Calculated properties

Within r²SCAN+rVV10, BiZn3 (R-3m, #166) is found to have a V/N of 19.2 A^3/atom.
Within r²SCAN+U, CaNiScO4 (P21/c) is found to have a V/N of 11.3 A^3/atom.
In experiments on Sc2O3 (Ia-3), the volume is 11.92 Å³/atom (diffraction). Sc2O3 (Ibam, #72) (no spin) was studied in r²SCAN, where its V/N equals 12.2 A^3/atom.
Measurements on ZrSrO3 (Pnma) find a volume of 13.79 Å³/atom (diffraction). Within r²SCAN, ZrSrO3 (P63/mmc, #194) is found to have a V/N of 15.7 A^3/atom.
CoCu2SbO5 (P-1, #2) was studied in r²SCAN+U+rVV10, where its V/N equals 12.3 A^3/atom.
Nb8Si (P4bm, #100) was studied in r²SCAN, where its V/N equals 17.6 A^3/atom.
Nb2TaSe5 (Cmcm, #63) was studied in r²SCAN+rVV10, where its V/N equals 20.6 A^3/atom.
When TiLa2O5 (Pnma) is measured, the volume is 15.32 Å³/atom (diffraction). TiLa2O5 (P21/m, #11) was studied in r²SCAN+U, where its V/N equals 15.7 A^3/atom.